When GaAl2As3 (P3m1) is calculated with HSE06@PBE, the calculated lowest direct bandgap is 1.640 eV.
We ran r²SCAN on cubic perovskite RbGeI3 (on the lattice of CsGeI3) and found that its calculated lowest direct bandgap is 0.627 eV.
When rock-salt GaN is calculated with PBE0@PBE, the calculated lowest direct bandgap is 4.585 eV. Measurements on GaN (wurtzite, P63mc) find a band gap of 3.42 eV.
We ran r²SCAN on ordered Na0.5Li0.5IrO2 (P2/m) (+2.4% biaxial strain in the (010) plane, other dimensions held) and found that its calculated lowest direct bandgap is 1.681 eV.
We ran HSEsol on ScBi3O6 (P-3m1) and found that its calculated lowest direct bandgap is 2.381 eV.
When 1T-HfS2 (P-3m1) (+3% biaxial strain in the (0001) plane) is calculated with HSE06, the calculated lowest direct bandgap is 2.537 eV.
We ran HSE06@PBE on HfSiO4 (C2) (at 4 GPa) and found that its calculated lowest direct bandgap is 7.216 eV.
When ZrTiO4 (R-3m) is calculated with LDA, the calculated lowest direct bandgap is 1.769 eV. Experimentally, ZrTiO4 (alloy, Pbcn) has a band gap of 3.65 eV (diffuse reflectance at room temperature).
We ran PBE0@PBE on vacancy-ordered double perovskite Rb2SnBr6 (Fm-3m) (on the lattice of Cs2SnBr6) and found that its calculated lowest direct bandgap is 3.119 eV.
We ran HSE06 on CaZnTi2O6 (P4/mmm) and found that its calculated lowest direct bandgap is 2.724 eV.
We ran LDA on YScTa2O8 (P2) (-1.5% uniaxial strain along [100]) and found that its calculated lowest direct bandgap is 4.189 eV.
When elpasolite Rb2KGaF6 (Fm-3m) is calculated with GGA-PBEsol, the calculated lowest direct bandgap is 5.959 eV.
We ran HSE06@PBE on SrHfO3 (Imma) (+3% biaxial strain in the (001) plane) and found that its calculated lowest direct bandgap is 5.751 eV. Experiment gives SrHfO3 (Pnma) a band gap of 6.1 eV (film, spectroscopic ellipsometry).
When PbSi7C8 (Pm) is calculated with HSE06@PBE, the calculated lowest direct bandgap is 1.890 eV.
We ran GW (G0W0@PBE) on RbSrLaTeO6 (F-43m) and found that its calculated lowest direct bandgap is 5.074 eV.
When CdSbS2Br (C2/m) is calculated with HSE06@PBE, the calculated lowest direct bandgap is 2.319 eV.
We ran HSE06@PBE on MgSO4 (Cmcm) and found that its calculated lowest direct bandgap is 7.816 eV.
When ordered Ba0.5Sr0.5TiO3 (P4/mmm) (-3% biaxial strain in the (110) plane, other dimensions held) is calculated with optB88-vdW, the calculated lowest direct bandgap is 1.982 eV. Measurements on Ba0.5Sr0.5TiO3 (alloy, Pm-3m) find a smallest direct gap of 3.96 eV (film, optical transmittance).
We ran GGA-PBEsol on LiAgH2 (R-3m) and found that its calculated lowest direct bandgap is 0.738 eV.
We ran GW (G0W0@PBEsol) on TiO2 (anatase) and found that its calculated lowest direct bandgap is 3.962 eV. Measurements on TiO2 (I41/amd) find a smallest direct gap of 3.5 eV (anatase).
When YAlO3 (R32) (-2% biaxial strain in the (0001) plane) is calculated with PBE+D2, the calculated lowest direct bandgap is 4.787 eV.
When ordered Cd0.5Zn0.5S (P-4m2) is calculated with HSE06@PBE, the calculated lowest direct bandgap is 2.516 eV.
We ran GGA-PBE on HP3-SiS2 and found that its calculated lowest direct bandgap is 2.916 eV.
When SrAs2O6 (P-31m) (on the lattice of CaAs2O6) is calculated with GW (G0W0@PBE), the calculated lowest direct bandgap is 6.228 eV.
When MgCdZn2O4 (Pm) is calculated with GGA-PBEsol, the calculated lowest direct bandgap is 0.681 eV.
When HfGeSi4O12 (C2) (at 9 GPa) is calculated with HSE06, the calculated lowest direct bandgap is 6.377 eV.
When ZrO2 (Pca21) (+1% biaxial strain in the (001) plane) is calculated with GGA-PBE, the calculated lowest direct bandgap is 3.905 eV. In the lab, unstrained ZrO2 (monoclinic, P21/c) shows a smallest direct gap of 5.3 eV (electron energy loss spectroscopy).
When GeHfO4 (Cmmm) is calculated with PBE0, the calculated lowest direct bandgap is 3.714 eV.
When Ga3Al4As7 (R3m) (R3m order with 43% unlike pairs) is calculated with WC, the calculated lowest direct bandgap is 0.647 eV.
We ran optB88-vdW on InGa3Se3S (P3m1) (-2% biaxial strain in the (0001) plane) and found that its calculated lowest direct bandgap is 1.054 eV.
We ran HSE06@PBE on ordered Sr0.5Ca0.5S0.5Te0.5 (R3m) and found that its calculated lowest direct bandgap is 3.218 eV.
When a sheet of CdInAlO4 is calculated with GGA-PBE, the calculated lowest direct bandgap is 0.268 eV.